Computed values

Crystal & Symmetry & observed & Method & Shear modulus [GPa] & Young's modulus [GPa] & Poisson ratio & Density [g/cm³] & Hydrostatic bulk modulus [GPa] & Universal anisotropy index \\
\hline
CaRh$_{6}$Sn$_{6}$ & Immm, no. 71 & - & r2SCAN & 80.0 & 203 & 0.27 & 9.52 & 145 & 0.26 \\
La$_{3}$CO$_{2}$ & Immm, no. 71 & - & r2SCAN & 63.3 & 161 & 0.27 & 6.93 & 117 & 0.18 \\
CaO2 & Immm & CaO2 (I4/mmm): density 3.23 g/cm³ & r2SCAN & 42.1 & 111 & 0.32 & 3.14 & 101 & 2.7 \\
V$_{4}$Mo$_{3}$Al & P4/mmm, no. 123 & - & r2SCAN & 70.0 & 189 & 0.35 & 7.52 & 213 & 0.44 \\
Mg$_{8}$Ir$_{2}$In & C2/m, no. 12 & - & r2SCAN & 19.0 & 50.2 & 0.32 & 5.00 & 46.6 & 3.3 \\
Ti$_{4}$AuZnC$_{2}$ & P$\bar{6}$m2, no. 187 & - & r2SCAN & 80.0 & 204 & 0.27 & 7.21 & 149 & 0.29 \\
MgB$_{12}$ & Fm$\bar{3}$m, no. 225 & MgB12 (phase not stated): density 2.44 g/cm³ (pycnometry) & r2SCAN & 178 & 416 & 0.17 & 2.50 & 209 & 0.76 \\
Ba4InSb4 & P42/nmc & - & r2SCAN+rVV10 & 13.7 & 36.1 & 0.32 & 5.20 & 32.8 & 0.96 \\
SrCa$_{2}$MgPd & P4/mmm, no. 123 & - & r2SCAN & 15.3 & 39.1 & 0.28 & 2.94 & 29.1 & 0.32 \\
MgAlO(PO$_{4}$) & P2$_{1}$/c, no. 14 & MgAlO(PO4) (α, monoclinic): density 2.71 g/cm³ (calculated from X-ray cell) & r2SCAN & 46.7 & 120 & 0.28 & 2.72 & 89.5 & 0.44 \\
LiFePO$_{4}$ & Pnma, no. 62 & density 3.6 g/cm³ (olivine, theoretical (X-ray) density), bulk modulus 106 GPa (olivine, powder, equation of state) & r2SCAN+U & 50.9 & 131 & 0.28 & 3.60 & 99.0 & 0.21 \\
Mg$_{3}$CrAu$_{12}$ & P4/mmm, no. 123 & - & r2SCAN & 27.0 & 75.6 & 0.40 & 15 & 129 & 0.48 \\
Y$_{2}$Ni$_{2}$Cu$_{3}$ & C2/m, no. 12 & - & r2SCAN & 35.9 & 96.6 & 0.35 & 7.17 & 104 & 0.72 \\
MgHfWO$_{6}$ & P4$_{2}$nm, no. 102 & - & r2SCAN & 94.9 & 243 & 0.28 & 7.73 & 184 & 1.2 \\
SrGa2As2 & P2/m & density 5.175 g/cm³ (monoclinic, 200 K, X-ray density) & r2SCAN & 40.7 & 98.5 & 0.21 & 5.13 & 56.6 & 0.64 \\
TaNb14Ru & P4/mmm & - & r2SCAN & 35.2 & 99.2 & 0.41 & 9.30 & 185 & 1.6 \\